Simulation summary

| formula | symmetry | system | expt. | theory | result |
|---|---|---|---|---|---|
| MnCo | Pmma | biaxially strained by +0.5% in the (001) plane | - | DFT-PBEsol | density of states within about 0.2 eV of the Fermi level 1.002 states/eV per atom; mean Fermi velocity 2.752 10⁵ m/s; energy relative to the unstrained cell 1.094 meV/atom; mean in-plane stress, positive in tension 3.235 GPa |
| L12 Fe3Ga | Pm-3m | biaxially strained by -2% in the (001) plane | unstrained Fe3Ga (Fm-3m): ordered moment 1.7 μB (for Fe) | hybrid DFT (HSE06) | density of states within about 0.2 eV of the Fermi level 0.344 states/eV per atom; spin polarisation near the Fermi level -27.41 %; largest spin moment on one atom 3.054 μB; energy relative to the unstrained cell -18.35 meV/atom; mean in-plane stress, positive in tension 1.298 GPa |
| WPtAu | I4mm | - | - | HSEsol | density of states within about 0.2 eV of the Fermi level 0.400 states/eV per atom; mean Fermi velocity 6.871 10⁵ m/s |
| Cr4Mg | I4/m | - | - | r²SCAN+rVV10 | density of states within about 0.2 eV of the Fermi level 0.802 states/eV per atom |
| Ti3Bi | Pm-3n | - | - | DFT (LDA) | density of states within about 0.2 eV of the Fermi level 1.738 states/eV per atom |
| Cu6Zn2N | Fm-3m | - | - | DFT (LDA) | density of states within about 0.2 eV of the Fermi level 0.381 states/eV per atom |
| Zn4GaGe | Pmmm | - | - | hybrid DFT (HSE06) | density of states within about 0.2 eV of the Fermi level 0.275 states/eV per atom |
| ReSeTe | Pm | - | - | LAK | density of states within about 0.2 eV of the Fermi level 0.248 states/eV per atom |